First-principles data

According to MACE-MPA-0 (machine-learned potential), Ba2Te3 (I4_1md) has a cell volume per atom of 40 A^3/atom.
According to GFN1-xTB (tight binding), SnGe7 (Amm2) has a cell volume per atom of 26 A^3/atom.
At the PET-OMat-S (machine-learned potential) level, NiAs-type ScTe (P6_3/mmc) (+3% (0001) biaxial strain) shows a cell volume per atom of 27 A^3/atom.
According to DFT (PBE), InGa2AlSb4 (Cm) has a cell volume per atom of 31 A^3/atom.
According to r²SCAN+D3(BJ), ZrHf3S5Se3 (Cm) has a cell volume per atom of 24 A^3/atom.
At the DFT (PBE) level, antiperovskite GaCr3N (uniaxial strain ∥ [111]: -1.5%) shows a cell volume per atom of 11 A^3/atom.
According to PET-OMat-S (machine-learned potential), W3Hf3C5 (Cm) (+1% (001) biaxial strain) has a cell volume per atom of 12 A^3/atom.
At the PET-MAD-S 1.6 (machine-learned potential) level, Cu2CdSiSe4 (I-4) shows a cell volume per atom of 23 A^3/atom.
At the DFT (PBE) level, Sn6In2CoAu (C2) shows a cell volume per atom of 25 A^3/atom.
According to DFT-LDA, 1T-SnSe2 (P-3m1) has a cell volume per atom of 25 A^3/atom. When it is measured, the volume is 25.74 Å³/atom (diffraction).
At the SevenNet-0 (machine-learned potential) level, ReTaS2Te2 (Imm2) (+1.5% (010) biaxial strain) (remark: doubtful: it relaxed to a cell whose proportions differ from the given one's by over 8%) shows a cell volume per atom of 24 A^3/atom.
According to EAM (force field), TaCuAl (Amm2) has a cell volume per atom of 15 A^3/atom.
At the DFT-LDA level, Mo2Ta2O11 (R-3m) (4 GPa) shows a cell volume per atom of 13 A^3/atom.
At the PET-OMAD-S (machine-learned potential) level, Ti3HfSi4 (Pm) shows a cell volume per atom of 15 A^3/atom.
According to SevenNet-l3i5 (machine-learned potential), CrAgRb2F6 (Fm-3m) has a cell volume per atom of 17 A^3/atom.
According to DFT-LDA, tetragonal ZrO2 has a cell volume per atom of 11 A^3/atom. When it is measured, the volume is 11.16 Å³/atom (diffraction).
At the r2SCAN meta-GGA level, CdKI3 (Pm-3m) shows a cell volume per atom of 42 A^3/atom.
At the Stillinger-Weber (force field) level, wurtzite ZnSe (P63mc) (+1% biaxial strain in the (0001) plane) shows a cell volume per atom of 23 A^3/atom. In the lab, unstrained ZnSe (P63mc) shows a volume of 22.39 Å³/atom (diffraction).
According to MACE-MPA-0+D3(BJ) (machine-learned potential), W2S3Se (Cm) (uniaxial strain ∥ [010]: -1.5%) has a cell volume per atom of 18 A^3/atom.
According to DFT (PBEsol), CdPbF4 (R-3m) has a cell volume per atom of 15 A^3/atom.
According to PBE+D3(BJ), InGaSeTe (P-6m2) has a cell volume per atom of 30 A^3/atom.
According to DFT (PBEsol), 4H-ZnS (initial space group P63mc, form 1) has a cell volume per atom of 19 A^3/atom. In the lab, it shows a volume of 19.81 Å³/atom (4-layer polytype, diffraction).
According to GFN1-xTB (tight binding), AlGa3In2N6 (P3m1) has a cell volume per atom of 14 A^3/atom.
According to PET-MAD-S 1.6+D3(BJ) (machine-learned potential), BiCuCl4 (C2/m) has a cell volume per atom of 25 A^3/atom.